| Formula | Space group | Functional | Result | experiment |
|---|---|---|---|---|
| perovskite KZnF3 | Pm-3m | HSE06 hybrid DFT | a-axis lattice constant 4.079 Å | a = 4.056 Å |
| erbium disilicide | P6/mmm | optB88-vdW | a-axis lattice constant 4.102 Å; lattice parameter c 3.876 Å | a = 3.799, c = 4.089 Å (AlB2 type) |
| sillenite bismuth silicon oxide | - | vdW-DF-cx | a-axis lattice constant 10.069 Å | a = 10.1 Å (cubic, single crystal) |
| cubic perovskite calcium titanium trioxide | - | HSE06 hybrid DFT | a-axis lattice constant 3.841 Å | a = 3.81 Å (E2_1 (perovskite type), listed as cubic, diffraction) |
| Ba2GdInSe5 (barium gadolinium indium selenide) | Cmc2_1 | RPBE | a-axis lattice constant 4.373 Å; unit-cell edge length b 19.628 Å; lattice parameter c 13.700 Å | a = 4.269, b = 18.79, c = 13.269 Å (153 K, diffraction, on the paper's own axes) |
| wolframite InTaO4 | P2/c | rVV10 | a-axis lattice constant 4.893 Å; unit-cell edge length b 5.890 Å; lattice parameter c 5.245 Å; β 91.24 degrees | a = 4.829, b = 5.779, c = 5.159 Å (powder XRD, on the paper's own axes) |
| rock-salt calcium monosulfide | - | DFT (PBEsol) | a-axis lattice constant 5.628 Å | a = 5.69 Å (powder, X-ray diffraction) |
| antifluorite dimagnesium germanide | Fm-3m | LAK | a-axis lattice constant 6.384 Å | a = 6.38 Å (300 K) |
| Ce-Pt compound CePt | Cmcm | revPBE | a-axis lattice constant 3.887 Å; unit-cell edge length b 11.212 Å; lattice parameter c 4.436 Å | a = 3.884, b = 10.845, c = 4.516 Å (diffraction, on the paper's own axes) |
| CsDyCdSe3 (cesium dysprosium cadmium selenide) | Cmcm | optB88-vdW | a-axis lattice constant 4.267 Å; unit-cell edge length b 15.888 Å; lattice parameter c 11.116 Å | a = 4.242, b = 15.827, c = 11.083 Å (153 K, diffraction, on the paper's own axes) |
| Tl6SI4 | P4/mnc | vdW-DF2 | a-axis lattice constant 9.719 Å; lattice parameter c 10.126 Å | a = 9.176, c = 9.588 Å (293 K, diffraction) |
| rock-salt CrN | Fm-3m | HSE06+D3 | a-axis lattice constant 4.107 Å | a = 4.135 Å |
| alpha-iron tetraphosphide | P2_1/c | PBE+D3 | a-axis lattice constant 4.569 Å; unit-cell edge length b 13.543 Å; lattice parameter c 6.937 Å; β 101.49 degrees | - |
| L12 FePt3 | Pm-3m | DFT-LDA | a-axis lattice constant 3.822 Å | a = 3.86 Å (L1_2 cubic) |
| beta-gallium monosulfide | P6_3/mmc | r2SCAN0 | a-axis lattice constant 3.582 Å; lattice parameter c 16.121 Å | a = 3.57, c = 15.4 Å (hexagonal) |
| Nowotny chimney-ladder Mn15Si26 | - | AM05 | a-axis lattice constant 5.429 Å; lattice parameter c 64.283 Å | a = 5.525 Å (298 K) |